First-principles data

According to PET-OMat-S (machine-learned potential), CoNi3 in No. 166 (+3% (0001) biaxial strain) has a volume per atom of 11 Å3/atom. According to DFT (PBEsol), YNi2Si2 in No. 139 has a volume per atom of 15 Å3/atom. Experimentally, it has a volume of 14.97 Å³/atom (diffraction). According to PBE+D3(BJ), SiZr2GeO8 in No. 25 (external pressure of 0.5 GPa) has a volume per atom of 11 Å3/atom. At the PET-MAD-S 1.6 (machine-learned potential) level, epsilon-Ag3Sn in No. 59 (uniaxial strain ∥ [001]: +0.8%) shows a volume per atom of 19 Å3/atom. Experiment gives unstrained Ag3Sn (Pmmn) a volume of 18.49 Å³/atom (diffraction). According to PW91, HfZrCN in No. 156 has a volume per atom of 12 Å3/atom. According to DFT-LDA, diamond cubic elemental tin has a volume per atom of 34 Å3/atom. When it is measured, the volume is 34.19 Å³/atom (diffraction). According to DFT-LDA, bismuth iron oxide (BiFeO3) in No. 161 has a volume per atom of 11 Å3/atom. Experimentally, it has a volume of 12.40 Å³/atom (10 K, diffraction). According to DFT (PBE), Co2Ni2Si7Ge in No. 42 has a volume per atom of 13 Å3/atom. According to r2SCAN meta-GGA, CrTaC2 in No. 166 (without spin polarization) has a volume per atom of 10 Å3/atom. At the DFT (PBE) level, PbRu2SnO6 in P4/mmm shows a volume per atom of 13 Å3/atom. According to DFT (PBE), Cu2NF in No. 115 (-1.6% (001) biaxial strain) has a volume per atom of 12 Å3/atom. At the EAM (force field) level, PdAuAg6 in No. 123 shows a volume per atom of 17 Å3/atom. At the DFT (PBEsol) level, InGaAl2O6 in No. 8 (+1.5% (100) biaxial strain) shows a volume per atom of 11 Å3/atom. According to r2SCAN meta-GGA, Li3Fe3PdO8 in No. 166 has a volume per atom of 10 Å3/atom. According to PET-OMat-S (machine-learned potential), VW2N3 in No. 155 has a volume per atom of 10 Å3/atom. According to DFT-LDA, Y2Sc3InN6 in No. 12 has a volume per atom of 12 Å3/atom. At the PET-OMAD-S (machine-learned potential) level, Si7C3Ge4 in No. 44 (external pressure of 2.5 GPa) shows a volume per atom of 15 Å3/atom. According to DFT-LDA, Fe in Fm-3m has a volume per atom of 10 Å3/atom. Experimentally, Fe (Im-3m) has a volume of 11.84 Å³/atom (diffraction). At the SevenNet-l3i5 (machine-learned potential) level, ordered CoGe0.25Si0.75 in No. 4 (uniaxial strain ∥ [010]: +1.2%) shows a volume per atom of 12 Å3/atom. At the SevenNet-0 (machine-learned potential) level, Pd6GeSi2 in No. 189 (uniaxial strain ∥ [11-20]: +1%) (remark: doubtful: it relaxed to a cell whose proportions differ from the given one's by over 8%) shows a volume per atom of 15 Å3/atom. According to PET-OMat-S (machine-learned potential), HfZr3Au6In6 in No. 121 (-2.4% (001) biaxial strain) has a volume per atom of 20 Å3/atom. According to GFN1-xTB (tight binding), InAl2P3 in No. 156 has a volume per atom of 23 Å3/atom. At the rSCAN level, Fe5CoNi2B8 in No. 6 (remark: doubtful) shows a volume per atom of 8 Å3/atom. According to PET-OMAD-S+D3(BJ) (machine-learned potential), CuInW2O8 in No. 3 has a volume per atom of 11 Å3/atom. Experimentally, CuInW2O8 (C2/c) has a volume of 11.68 Å³/atom (diffraction).